{"formula": "SiGe", "sg": "P21/m", "xc": "GFN1-xTB (tight binding)", "computed smallest valence-to-conduction band gap at the same k-point [eV]": 0.423}
{"formula": "potassium scandium hafnium oxide (KScHf2O6)", "sg": "Amm2", "xc": "HSE03", "computed smallest valence-to-conduction band gap at the same k-point [eV]": 5.205}
{"formula": "Ga3AlP2As2", "sg": "Cm", "case": "+0.75% uniaxial strain along [001]", "xc": "HSEsol", "computed smallest valence-to-conduction band gap at the same k-point [eV]": 1.757}
{"formula": "In2PAs", "sg": "Pmn21", "case": "+1% [100] uniaxial strain", "xc": "r2SCAN+rVV10", "computed smallest valence-to-conduction band gap at the same k-point [eV]": 0.322}
{"formula": "CuGaSiO4", "sg": "Cc", "case": "under biaxial strain of +1% in the (001) plane", "xc": "r2SCAN+D4", "computed smallest valence-to-conduction band gap at the same k-point [eV]": 1.298}
{"formula": "hafnium oxide (HfO2)", "sg": "C2/m", "experiment": "HfO2 (monoclinic, P21/c): smallest direct gap 5.61 eV (powder, 300 K, diffuse reflectance)", "xc": "PBEsol0", "computed smallest valence-to-conduction band gap at the same k-point [eV]": 7.602}
{"formula": "CaHI", "case": "sheet", "xc": "PBE0@PBE", "computed smallest valence-to-conduction band gap at the same k-point [eV]": 6.067}
{"formula": "lithium indium oxide (LiInO2)", "sg": "R-3m", "xc": "LDA (VWN)", "computed smallest valence-to-conduction band gap at the same k-point [eV]": 2.487}
{"formula": "indium gallium nitride (InGaN2)", "sg": "P3m1", "case": "P = 6 GPa", "experiment": "In0.5Ga0.5N (alloy, wurtzite, P63mc): band gap 1.75 eV (film, 295 K, optical absorption)", "xc": "GW (G₀W₀@LDA)", "computed smallest valence-to-conduction band gap at the same k-point [eV]": 1.040}
{"formula": "Al3P2As", "sg": "Imm2", "xc": "LDA", "computed smallest valence-to-conduction band gap at the same k-point [eV]": 1.475}
{"formula": "Sr2ScBiO6", "sg": "P4/mmm", "xc": "HSE06", "remark": "doubtful: the step to a band edge, which was taken from another method's bands, may not hold here", "computed smallest valence-to-conduction band gap at the same k-point [eV]": 1.058}
{"formula": "MgZnO2", "sg": "P3m1", "experiment": "MgZnO2 (alloy, P63mc): band gap 4.5 eV (film)", "xc": "r2SCAN", "computed smallest valence-to-conduction band gap at the same k-point [eV]": 2.306}
{"formula": "zinc indium aluminum oxide (ZnInAlO4)", "sg": "Imma", "xc": "PBE", "computed smallest valence-to-conduction band gap at the same k-point [eV]": 2.001}
{"formula": "Al3B5As8", "sg": "Pmm2", "xc": "HSE06", "computed smallest valence-to-conduction band gap at the same k-point [eV]": 1.446}
{"formula": "strontium zirconium titanium oxide (Sr2ZrTiO6)", "sg": "I4/m", "case": "P = 4 GPa", "xc": "PBE", "computed smallest valence-to-conduction band gap at the same k-point [eV]": 2.740}
{"formula": "hafnium zirconium oxide (HfZrO4)", "sg": "P4/mmm", "xc": "HSE06@PBE", "computed smallest valence-to-conduction band gap at the same k-point [eV]": 5.220}
{"formula": "HfSSe", "sg": "C2/m", "xc": "HSE06@PBE", "computed smallest valence-to-conduction band gap at the same k-point [eV]": 1.211}
{"formula": "zinc-blende GaAs", "case": "-4.5% uniaxial deformation along [111], cell otherwise fixed", "experiment": "unstrained GaAs (sphalerite, F-43m): band gap 1.43 eV (at Γ)", "xc": "HSE06@PBE", "computed smallest valence-to-conduction band gap at the same k-point [eV]": 0.888}
{"formula": "magnesium cadmium zinc oxide (MgCdZn2O4)", "sg": "P3m1", "case": "under biaxial strain of +1.5% in the (11-20) plane", "xc": "PBE0@PBE", "computed smallest valence-to-conduction band gap at the same k-point [eV]": 2.699}
{"formula": "3R-MoS2", "sg": "R3m", "xc": "HSE06@PBE", "computed smallest valence-to-conduction band gap at the same k-point [eV]": 2.344}
{"formula": "Ge3SiO8", "sg": "R-3", "xc": "HSE06", "computed smallest valence-to-conduction band gap at the same k-point [eV]": 3.563}
{"formula": "aluminum indium arsenide (AlIn3As4)", "sg": "P-43m", "case": "+4.5% shear, axes [110] and [001]", "xc": "LDA", "remark": "doubtful: the gap is so narrow that the bands may be crossed or inverted", "computed smallest valence-to-conduction band gap at the same k-point [eV]": 0.099}
{"formula": "trigonal Cs3Sb2Br9", "sg": "P-3m1", "case": "+2% uniaxial strain along [1-100]", "experiment": "unstrained Cs3Sb2Br9 (P-3m1): optical gap 2.66 eV (powder, exciton absorption peak)", "xc": "r2SCAN", "computed smallest valence-to-conduction band gap at the same k-point [eV]": 2.139}
{"formula": "SnGe2O6", "sg": "C222", "xc": "PBE0@PBE", "computed smallest valence-to-conduction band gap at the same k-point [eV]": 5.135}
{"formula": "tin platinum sulfide (SnPtS4)", "case": "sheet, in-plane strain: +2%, biaxial", "xc": "PBEsol", "computed smallest valence-to-conduction band gap at the same k-point [eV]": 1.672}
{"formula": "indium gallium aluminum nitride (InGaAl2N4)", "sg": "I-4", "case": "P = 7.5 GPa", "xc": "HSE06@PBE", "computed smallest valence-to-conduction band gap at the same k-point [eV]": 3.564}
{"formula": "calcium cadmium mercury sulfide (CaCdHg6S8)", "sg": "P-42m", "case": "P = 4 GPa", "xc": "HSE06@PBE", "computed smallest valence-to-conduction band gap at the same k-point [eV]": 1.149}
{"formula": "HfZr4O10", "sg": "I4/mmm", "xc": "PBE", "computed smallest valence-to-conduction band gap at the same k-point [eV]": 3.425}
{"formula": "tungsten molybdenum oxide (WMoO6)", "case": "sheet, in-plane strain: +4.5%, biaxial", "xc": "HSE06@PBE", "computed smallest valence-to-conduction band gap at the same k-point [eV]": 4.672}
{"formula": "GeSb2Te4", "case": "sheet", "xc": "HSE06", "computed smallest valence-to-conduction band gap at the same k-point [eV]": 1.112}
{"formula": "Cd3Se2Te", "sg": "P3m1", "case": "+0.75% [0001] uniaxial strain", "xc": "PBEsol", "remark": "doubtful: the gap is so narrow that the bands may be crossed or inverted", "computed smallest valence-to-conduction band gap at the same k-point [eV]": 0.031}
{"formula": "GeSi3O8", "sg": "C2", "case": "fixed SnSi3O8 cell", "xc": "HSE06@PBE", "computed smallest valence-to-conduction band gap at the same k-point [eV]": 6.702}